crystal & space group & system & method & volume [Å³/atom] & measured \\
\hline
wurtzite GaP & - & -2% biaxial strain in the (10-10) plane & CHGNet 0.3.0 (machine-learned potential) & 20.5 & unstrained GaP (F-43m): volume = 20.24 Å³/atom (diffraction) \\
2H-MoTe2 & P63/mmc & at 1.5 GPa & r2SCAN+rVV10 & 24.8 & MoTe2 (P63/mmc) at ambient pressure: volume = 24.96 Å³/atom (diffraction) \\
GaSb & P4/mmm, no. 123 & - & MACE-MPA-0 (machine-learned potential) & 26.2 & - \\
La$_3$Ti$_2$N$_3$O$_4$ & I$\bar{4}$m2, no. 119 & - & LDA & 12.8 & - \\
MgZnSbI & P3m1, no. 156 & - & PBEsol & 34.0 & - \\
Ag$_2$Li$_2$Ta$_3$NbO$_{12}$ & R3, no. 146 & +0.8% biaxial strain in the (0001) plane & PBEsol & 11.5 & - \\
RhCu$_2$Al$_6$ & P2/m, no. 10 & - & PBEsol & 16.2 & - \\
GaAlTe$_3$ & C2/m, no. 12 & - & SevenNet-0 (machine-learned potential) & 30.0 & - \\